Q: What does r2SCAN+rVV10 give for Sc2Ge2Te5 (No. 164) (+0.5% (11-20) biaxial strain)?
A: The volume per atom is 28.8 Å3/atom.

Task: estimate the GGA-PBEsol result for Co2IrTi (No. 123) (-0.5% (110) biaxial strain).
Answer: volume per atom 12.0 Å3/atom

Q: What does MACE-MPA-0 (machine-learned potential) give for TiInCs2H6 (No. 225)?
A: The volume per atom is 18.5 Å3/atom.

Task: estimate the optB88-vdW result for ZnMg2O3 (No. 164) (+1% (11-20) biaxial strain).
Answer: volume per atom 9.9 Å3/atom

Task: estimate the GGA-PBEsol result for γ''-iron mononitride.
Answer: volume per atom 9.2 Å3/atom
Measurements on it find a volume of 9.99 Å³/atom (diffraction).

Task: estimate the LDA result for Al2GaInN4 (No. 111) (+3% (100) biaxial strain).
Answer: volume per atom 11.8 Å3/atom

Task: estimate the MACE-MPA-0+D3(BJ) (machine-learned potential) result for InAlSb2 (P-4m2).
Answer: volume per atom 31.6 Å3/atom

Q: What does PET-MAD-S 1.6 (machine-learned potential) give for wurtzite aluminum nitride (No. 186) (+1% strain applied along the [11-20] axis)?
A: The volume per atom is 10.5 Å3/atom.
Experimentally, unstrained AlN (P63mc) has a volume of 10.43 Å³/atom (diffraction).

Q: What does GFN1-xTB (tight binding) give for NiCo2RuSi8 (No. 10) (+1% (001) biaxial strain)?
A: The volume per atom is 14.7 Å3/atom.

Task: estimate the LDA result for Sb5Al2P2As5 (R3m).
Answer: volume per atom 28.1 Å3/atom

Task: estimate the PET-OMat-S (machine-learned potential) result for hexagonal YPdAl (P-62m) (remark: doubtful: it relaxed to a cell whose proportions differ from the given one's by over 8%).
Answer: volume per atom 20.1 Å3/atom

Task: estimate the GGA-PBEsol result for B2 rubidium chloride (+2.4% strain applied along the [110] axis).
Answer: volume per atom 29.7 Å3/atom
Experimentally, unstrained RbCl (Fm-3m) has a volume of 35.63 Å³/atom (diffraction).